crystal, space group, system, method, remark, result, measured
LaMnGa2, P4/mmm, +2.4% biaxial strain in the (001) plane, GGA-PBEsol, -, calculated band gap 0.00 eV, -
Ta2O5, Pbam, -, GGA-PBE, -, calculated lowest direct band-gap energy E_dir 3.044 eV, "Ta2O5 (Amm2): band gap = 4.0 eV (powder, diffuse reflectance)"
orthorhombic PtZrSi₂, "Pmn2₁, #31", under biaxial strain of +1.2% in the (010) plane, PET-OMat-S (machine-learned potential), -, energy difference ΔE with respect to the unstrained lattice 3.504 meV atom⁻¹; mean biaxial stress (tension positive) 2.857 GPa, -
trigonal NbTaTiC₃, "P3̄m1, #164", "P3̄m1 ordered phase, 0% dissimilar pairs", WC, doubtful: it includes the strain energy of another functional's geometry, energy relative to the P3m1 ordering 10.53 meV atom⁻¹, -
rhombohedral perovskite cesium trichlorogermanate, -, uniaxial strain ∥ [11̄00]: -0.75%, GW (G₀W₀@LDA), -, calculated band gap 3.67 eV, -
monoclinic Ga₂InN₃, "Cm, #8", "[010] axis strained by -3%, remaining dimensions unchanged", GGA-PBEsol, -, calculated band gap 0.62 eV, -
monoclinic B₆N₅P, "Cm, #8", -, LDA, -, hole effective mass (harmonic mean over directions) 0.347 mₑ, -
tetragonal Ba₂FeMoO₆ (barium iron molybdenum oxide), "P4/mmm, #123", "P4/mmm ordered phase, 67% dissimilar pairs", GGA-PBEsol, -, ρ 6.692 g/cc; ⟨dNN⟩ 2.128 Å, -